| formula | symmetry | system | theory | remark | result | expt. |
|---|---|---|---|---|---|---|
| alpha-Sn | - | - | SCAN | - | density of states within about 0.2 eV of the Fermi energy 0.074 states/eV per atom | - |
| Cu1 Fe1 O7 Ta2 | C2 | - | DFT (PBEsol) | - | net magnetization 0.42 Bohr magnetons per atom | - |
| orthorhombic LaTiO$_{3}$ | - | under biaxial strain of -1.5% in the (001) plane | DFT (PBEsol) | - | length of lattice vector a 5.496 Å; b 7.717 Å; lattice constant c 5.599 Å; ρ 6.567 g/cm³; mean nearest-neighbor separation 2.075 Å; minimum first-shell distance around O 1.966 Å | LaTiO3 (Pnma): a = 5.616 Å (293 K, neutron powder diffraction, on the paper's own axes) |
| WO3 | Pm-3m | -0.5% biaxial strain in the (001) plane | DFT (PBE) | - | cell volume per atom 13.7 Å3/atom | unstrained WO3 (P21/c): volume = 13.24 Å³/atom (diffraction) |
| InGaPSb | Pmm2 | -0.8% biaxial strain in the (010) plane | DFT (PBEsol) | - | length of lattice vector a 4.152 Å; b 4.276 Å; lattice constant c 5.981 Å; ρ 5.274 g/cm³; mean nearest-neighbor separation 2.509 Å; minimum first-shell distance around Sb 2.613 Å | - |
| Al1 Bi2 Fe1 O6 | R3 | - | LDA+U | - | conduction-band effective mass 2.36 m₀ | - |
| ordered ZnS$_{0.25}$Se$_{0.25}$Te$_{0.5}$ | Pm | pressure: 1.5 GPa | PBE+D3+SOC | - | conduction-band effective mass 0.11 m₀ | - |
| Ba2FeNbO6 | P4/mmm | - | r2SCAN meta-GGA | doubtful: it includes the strain energy of another functional's geometry | formation energy per atom -2.79 eV/atom | - |
| Hf1 Si1 Te1 | - | two-dimensional (2D) nanosheet, under an in-plane biaxial strain of +0.5% | SevenNet-0 (machine-learned potential) | without LO-TO splitting | highest Γ-point phonon frequency 278 1/cm | - |
| Co1 Ge1 Ni1 Si1 | P2$_{1}$ | under biaxial strain of +1.5% in the (010) plane | DFT (PBEsol) | - | cell volume per atom 11.8 Å3/atom | - |
| ordered MoS$_{1.5}$Te$_{0.5}$ | Imm2 | under biaxial strain of +2.25% in the (010) plane | PBE+D3(BJ) | - | strain-induced change in total energy 12.97 meV atom⁻¹; average in-plane stress (σ$_{xx}$ + σ$_{yy}$)/2 (tensile > 0) 4.847 GPa | - |
| ordered Hf$_{0.25}$Zr$_{0.25}$Ti$_{0.5}$O$_{2}$ | P2 | +1% uniaxial strain parallel to [010] | r2SCAN meta-GGA | - | maximum first-shell bond length around zirconium 2.166 Å | - |
| Cd1 Mn1 Te2 | Cm | +1.2% uniaxial strain parallel to [010] | DFT (PBEsol) | - | net magnetization 0.00 Bohr magnetons per atom | - |
| PtNi3GeSi3 | Pm | -1.2% uniaxial strain along [010] | MACE-MPA-0 (machine-learned potential) | - | cell volume per atom 13.3 Å3/atom | - |
| In6 N5 Sb1 | Cm | - | DFT (PBE) | - | cell volume per atom 18.7 Å3/atom | - |
| LiCdF3 | Pm-3m | - | BLYP | - | formation energy per atom -2.28 eV/atom | - |